Simulation summary

In2Ga5P2Sb5 in Cm / PBEsol / lattice constant a: 18.47 Å / lattice constant b: 4.264 Å / lattice constant c: 10.47 Å / density: 5.405 g/cm³ / mean distance to the nearest neighbour: 2.535 Å / β of the conventional cell: 111.5 °
delafossite CuScO2 in R-3m, at a pressure of 6 GPa / PBE / lattice constant a: 3.162 Å / lattice constant c: 17.56 Å / density: 4.603 g/cm³ / mean distance to the nearest neighbour: 1.986 Å [measured: CuScO2 (R-3m) at ambient pressure: a = 3.216, c = 17.089 Å (diffraction)]
Ba2HfO4 (barium hafnium oxide) in I4/mmm / PBE / lattice constant a: 4.193 Å / lattice constant c: 13.62 Å / density: 7.170 g/cm³ / mean distance to the nearest neighbour: 2.271 Å
PbCdSSe in P-6m2 / rev-vdW-DF2 / lattice constant a: 4.786 Å / lattice constant c: 13.35 Å / density: 5.399 g/cm³ / mean distance to the nearest neighbour: 2.680 Å
CdCl2-type CdBr2 in R-3m / PBE+D3(BJ) / lattice constant a: 4.001 Å / lattice constant c: 18.86 Å / density: 5.188 g/cm³ / mean distance to the nearest neighbour: 2.798 Å [measured: a = 3.95 Å, density 5192 kg/m³, or 5.192 g/cm³ (298 K)]
AlGa3O6 (aluminum gallium oxide) in R3 / PBEsol / lattice constant a: 4.948 Å / lattice constant c: 13.34 Å / density: 5.849 g/cm³ / mean distance to the nearest neighbour: 1.908 Å / shortest distance from O to its first shell of neighbours: 1.882 Å / longest distance from O to its first shell of neighbours: 2.100 Å
Ga2TeSe in P-6m2, -2% strain applied along the [1-100] axis / PBE+D3(BJ) / lattice constant a: 3.883 Å / lattice constant c: 16.30 Å / density: 5.333 g/cm³ / mean distance to the nearest neighbour: 2.502 Å / shortest distance from Te to its first shell of neighbours: 2.625 Å / longest distance from Te to its first shell of neighbours: 2.634 Å
Cd2SnGeO6 in R3, at a pressure of 4 GPa / PBEsol / lattice constant a: 5.287 Å / lattice constant c: 14.66 Å / density: 7.188 g/cm³ / mean distance to the nearest neighbour: 1.981 Å / mean distance from the Cd site to its 6 nearest neighbours: 2.309 Å
Ba2ZrSnO6 (barium zirconium tin oxide) in Fm-3m, +0.75% strain applied along the [111] axis / PBE / lattice constant a: 8.417 Å / density: 6.468 g/cm³ / mean distance to the nearest neighbour: 2.275 Å / shortest distance from Ba to its first shell of neighbours: 2.966 Å / longest distance from Ba to its first shell of neighbours: 2.987 Å / mean transverse strain: -0.188 %
Cd3SeTe2 in P3m1, -1% strain applied along the [0001] axis / r2SCAN / lattice constant a: 4.551 Å / lattice constant c: 22.06 Å / density: 5.635 g/cm³ / mean distance to the nearest neighbour: 2.744 Å / shortest distance from Te to its first shell of neighbours: 2.809 Å / longest distance from Te to its first shell of neighbours: 2.838 Å
PbSnSb2 in R3m / PBE+D3(BJ) / lattice constant a: 4.441 Å / lattice constant c: 28.14 Å / density: 5.901 g/cm³ / mean distance to the nearest neighbour: 2.863 Å / shortest distance from Pb to its first shell of neighbours: 2.962 Å / longest distance from Pb to its first shell of neighbours: 2.962 Å
W3Mo5N8 (tungsten molybdenum nitride) in P-3m1 / r2SCAN / lattice constant a: 2.850 Å / lattice constant c: 22.96 Å / density: 11.75 g/cm³ / mean distance to the nearest neighbour: 2.158 Å / shortest distance from W to its first shell of neighbours: 2.128 Å / longest distance from W to its first shell of neighbours: 2.215 Å
MnTe (manganese telluride) in Fm-3m / PBEsol (remark: not the ground state) / lattice constant a: 5.603 Å / density: 6.893 g/cm³ / mean distance to the nearest neighbour: 2.802 Å [measured: MnTe (hexagonal, P63/mmc): density 6 g/cm³ (298 K)]
NbW2MoS8 in P3m1 / PBE+D3(BJ) / lattice constant a: 3.187 Å / lattice constant c: 24.05 Å / density: 6.381 g/cm³ / mean distance to the nearest neighbour: 2.419 Å
InGaAsSb in Pmm2, -1.2% uniaxial strain along [100] / PBE / lattice constant a: 4.308 Å / lattice constant b: 4.397 Å / lattice constant c: 6.260 Å / density: 5.338 g/cm³ / mean distance to the nearest neighbour: 2.619 Å / shortest distance from Sb to its first shell of neighbours: 2.679 Å
Cd2InFeO5 in P63/mmc / PBE+U / lattice constant a: 3.486 Å / lattice constant c: 24.49 Å
In2GaSb3 (indium gallium antimonide) in Pm / PBE / lattice constant a: 7.967 Å / lattice constant b: 4.591 Å / lattice constant c: 11.25 Å / density: 5.363 g/cm³ / mean distance to the nearest neighbour: 2.772 Å / β of the conventional cell: 90.08 °
Sr2ZrSnO6 (strontium zirconium tin oxide) in I4/m / PBEsol / lattice constant a: 5.720 Å / lattice constant c: 8.258 Å / density: 5.915 g/cm³ / mean distance to the nearest neighbour: 2.169 Å
Sc3GaN4 (scandium gallium nitride) in P4/mmm / r2SCAN / lattice constant a: 3.151 Å / lattice constant c: 8.835 Å / density: 4.935 g/cm³ / mean distance to the nearest neighbour: 2.167 Å / shortest distance from Ga to its first shell of neighbours: 2.150 Å / longest distance from Ga to its first shell of neighbours: 2.228 Å
TiVSi4 in Amm2 / PBEsol / lattice constant a: 3.552 Å / lattice constant b: 3.454 Å / lattice constant c: 13.01 Å / density: 4.392 g/cm³ / mean distance to the nearest neighbour: 2.468 Å / shortest distance from Ti to its first shell of neighbours: 2.542 Å
GeBiSbTe4 in R3m, -1.5% isotropic strain within the (0001) plane / rev-vdW-DF2 / lattice constant a: 4.256 Å / lattice constant c: 42.05 Å / density: 6.903 g/cm³ / mean distance to the nearest neighbour: 3.007 Å / shortest distance from Bi to its first shell of neighbours: 3.078 Å / longest distance from Bi to its first shell of neighbours: 3.215 Å
Cd2ZnS2Se in Imm2, -1.2% uniaxial strain along [010] / PBEsol / lattice constant a: 4.069 Å / lattice constant b: 12.01 Å / lattice constant c: 5.843 Å / density: 5.039 g/cm³ / mean distance to the nearest neighbour: 2.407 Å / shortest distance from Zn to its first shell of neighbours: 2.313 Å
TiPtTe4 (titanium platinum telluride) in P2/m, at a pressure of 6 GPa / PBE+D3(BJ) / lattice constant a: 5.665 Å / lattice constant b: 3.825 Å / lattice constant c: 6.432 Å / density: 8.979 g/cm³ / mean distance to the nearest neighbour: 2.686 Å / shortest distance from Te to its first shell of neighbours: 2.661 Å
CoAl2O4 (cobalt aluminum oxide) in Fd-3m / PBEsol / lattice constant a: 8.084 Å / density: 4.448 g/cm³ / mean distance to the nearest neighbour: 1.920 Å / shortest distance from O to its first shell of neighbours: 1.916 Å / longest distance from O to its first shell of neighbours: 1.944 Å [measured: a = 8.06 Å (spinel), density 4.37 g/cm³ (293 K)]
LiNi2F6 (lithium nickel fluoride) in P4_2nm / PBE+U / lattice constant a: 4.640 Å / lattice constant c: 9.104 Å
Nb2CoInS2 in Pm, +3% biaxial strain in the (001) plane / PBE / lattice constant a: 5.415 Å / lattice constant b: 3.387 Å / lattice constant c: 6.138 Å / density: 6.913 g/cm³ / mean distance to the nearest neighbour: 2.376 Å / shortest distance from In to its first shell of neighbours: 2.572 Å
MnS in Cmc21, -2.25% uniaxial strain along [100] / PBE / lattice constant a: 3.813 Å / lattice constant b: 6.694 Å / lattice constant c: 6.436 Å / density: 3.518 g/cm³ / mean distance to the nearest neighbour: 2.364 Å / shortest distance from S to its first shell of neighbours: 2.364 Å [measured: unstrained MnS (alabandite, Fm-3m): density 4.054 g/cm³]
ZrNb2N3 (zirconium niobium nitride) in P-3m1 / PBEsol / lattice constant a: 3.137 Å / lattice constant c: 7.661 Å / density: 8.113 g/cm³ / mean distance to the nearest neighbour: 2.208 Å / shortest distance from Nb to its first shell of neighbours: 2.199 Å / longest distance from Nb to its first shell of neighbours: 2.200 Å
10H-SiC in P3m1 / r2SCAN / lattice constant a: 3.077 Å / lattice constant c: 25.18 Å / density: 3.225 g/cm³ / mean distance to the nearest neighbour: 1.884 Å / shortest distance from Si to its first shell of neighbours: 1.883 Å / longest distance from Si to its first shell of neighbours: 1.894 Å [measured: a = 3.08, c = 25.18 Å (10H); SiC (mixed 4H and 6H, P63mc): density 3.21 g/cm³ (ceramic, sintered with 1.5 wt% C added, about 0.6 wt% O in powder)]
VAsCl in P3m1, +2% isotropic strain within the (0001) plane / PBE+D3(BJ) / lattice constant a: 3.245 Å / lattice constant c: 17.59 Å / density: 5.010 g/cm³ / mean distance to the nearest neighbour: 2.433 Å / shortest distance from V to its first shell of neighbours: 2.401 Å / longest distance from V to its first shell of neighbours: 2.508 Å
HfZr3O8 (hafnium zirconium oxide) in Amm2 / PBE / lattice constant a: 3.617 Å / lattice constant b: 7.232 Å / lattice constant c: 10.54 Å / density: 6.986 g/cm³ / mean distance to the nearest neighbour: 2.076 Å / shortest distance from Hf to its first shell of neighbours: 2.070 Å
K3MnSn2O7 (potassium manganese tin oxide) in C2/c / PBE+U / lattice constant a: 8.374 Å / lattice constant b: 19.26 Å / lattice constant c: 7.290 Å / β of the conventional cell: 119.7 °